DFT results

According to SCAN, Br_O in LiNbO3-type ZnSnO3 (1 in 24) has a calculated largest energy gap near the Fermi level of 1.458 eV and a calculated electronic gap between occupied and empty levels of 0.000 eV. When undoped ZnSnO3 (R3c) is measured, the band gap is 3.4 eV. At the HSE06 level, rhombohedral Pb7Se6Te (No. 166) shows a calculated largest energy gap near the Fermi level of 0.858 eV and a calculated electronic gap between occupied and empty levels of 0.858 eV. At the evGW0@r2SCAN level, orthorhombic Ca2Ga2O5 (No. 46) shows a calculated largest energy gap near the Fermi level of 4.695 eV and a calculated electronic gap between occupied and empty levels of 4.695 eV. At the M06-2X level, tetragonal LaBiTe (No. 129) (remark: doubtful) shows a calculated largest energy gap near the Fermi level of 2.356 eV and a calculated electronic gap between occupied and empty levels of 2.356 eV. According to PBEsol, Rb_Ba (6-fold site) in rhombohedral Ba3V2O8 (No. 166) (1 in 6) has a calculated largest energy gap near the Fermi level of 3.639 eV and a calculated electronic gap between occupied and empty levels of 0.000 eV. In experiments on undoped Ba3V2O8 (R-3m), the optical gap is 3.57 eV (powder, diffuse reflectance edge). At the HSE12s level, a neutral Ru-on-Al antisite (site 2 of 2) in Ba2RuAlO6 (R-3m) (40-atom cell) (remark: not the ground state; doubtful) shows a calculated largest energy gap near the Fermi level of 1.077 eV. At the HSE06 level, Ga_Be (site 1 of 2) in tetragonal ordered BeSn0.5Si0.5P2 (No. 82) (1 in 10) shows a calculated largest energy gap near the Fermi level of 1.551 eV and a calculated electronic gap between occupied and empty levels of 0.000 eV. According to B1WC, Mg_Zn (site 2 of 4) in triclinic Hg2Zn4S3Se3 (No. 1) (1 in 8) has a calculated largest energy gap near the Fermi level of 1.409 eV and a calculated electronic gap between occupied and empty levels of 1.409 eV. According to evGW0@r2SCAN, P_S in tetragonal BeZnS2 (No. 115) (1 in 16) has a calculated largest energy gap near the Fermi level of 2.276 eV and a calculated electronic gap between occupied and empty levels of 1.217 eV. At the HSE06+D3(BJ) level, Hg substituting for Ga in In3GaSe4 (Pmm2) (1 in 4) shows a calculated largest energy gap near the Fermi level of 0.833 eV and a calculated electronic gap between occupied and empty levels of 0.000 eV. According to HISS, rhombohedral Cd5Zn2S6Se (No. 160) has a calculated largest energy gap near the Fermi level of 2.566 eV and a calculated electronic gap between occupied and empty levels of 2.566 eV. At the M06-SX level, orthorhombic MgSiN2 (Pna21) shows a calculated largest energy gap near the Fermi level of 5.950 eV and a calculated electronic gap between occupied and empty levels of 5.950 eV. Experimentally, it has a band gap of 5.6 eV (wurtzite-type superstructure, orthorhombic, powder, X-ray absorption and emission spectroscopy). At the r2SCANh level, Ge_Si (site 1 of 5) in monoclinic ordered Sn0.1Si0.9 (No. 8) (1 in 27) (remark: doubtful: the k-points may have missed a band edge, or a crossing of bands) shows a calculated largest energy gap near the Fermi level of 0.845 eV and a calculated electronic gap between occupied and empty levels of 0.845 eV. According to r2SCAN+rVV10, monoclinic Ga2SSe2 (No. 9) has a calculated largest energy gap near the Fermi level of 1.987 eV and a calculated electronic gap between occupied and empty levels of 1.987 eV. At the HSE06 level, Ge_O (next to 4 Ca) in cubic pyrochlore Ca2Ta2O7 (1 in 28) shows a calculated largest energy gap near the Fermi level of 2.552 eV, a calculated electronic gap between occupied and empty levels of 0.776 eV, a net spin magnetisation per cell of 2 μ_B and a highest spin moment of any atom of 0.814 μ_B. At the HSE12s level, Ba_Y (site 2 of 2) in rhombohedral CaY2ZrO6 (No. 146) (1 in 8) shows a calculated largest energy gap near the Fermi level of 5.815 eV, a calculated electronic gap between occupied and empty levels of 0.232 eV, a net spin magnetisation per cell of 1 μ_B and a highest spin moment of any atom of 0.243 μ_B. According to HSE06, Mo substituting for Ta in Na2TaBiO6 (R3) (14.3% Mo) has a calculated largest energy gap near the Fermi level of 2.514 eV and a calculated electronic gap between occupied and empty levels of 0.000 eV. At the HSE06 level, triclinic CuHgF5 (No. 2) (remark: doubtful) shows a calculated largest energy gap near the Fermi level of 2.305 eV. According to vdW-DF-cx, neutral Mg_Ru in cubic Mg2RuH6 (No. 225) (72-atom cell) has a calculated largest energy gap near the Fermi level of 2.539 eV and a calculated electronic gap between occupied and empty levels of 2.539 eV. According to PBEsol, Zn4SSe2Te (I-4) has a calculated largest energy gap near the Fermi level of 1.216 eV and a calculated electronic gap between occupied and empty levels of 1.216 eV. According to r²SCAN, Ga4Al2BP7 (R3m) has a calculated largest energy gap near the Fermi level of 0.957 eV and a calculated electronic gap between occupied and empty levels of 0.957 eV. According to HSE06, Si_Ga (next to 4 Sb) in tetragonal ordered In0.25Ga0.75P0.5Sb0.5 (No. 115) (1 in 12) has a calculated largest energy gap near the Fermi level of 0.630 eV and a calculated electronic gap between occupied and empty levels of 0.000 eV. At the HSE06 level, As_O (next to 1 Ga and 1 Ta) in orthorhombic Ba4GaTaO8 (No. 65) (1 in 24) (remark: doubtful: the cell isn't fully relaxed) shows a calculated largest energy gap near the Fermi level of 1.822 eV, a calculated electronic gap between occupied and empty levels of 1.553 eV, a net spin magnetisation per cell of 1 μ_B and a highest spin moment of any atom of 0.379 μ_B. At the r2SCANh level, Cd substituting for Na in Na2Ba2UO2S4 (P-1) (25% Cd) (remark: doubtful) shows a calculated largest energy gap near the Fermi level of 0.964 eV and a calculated electronic gap between occupied and empty levels of 0.964 eV.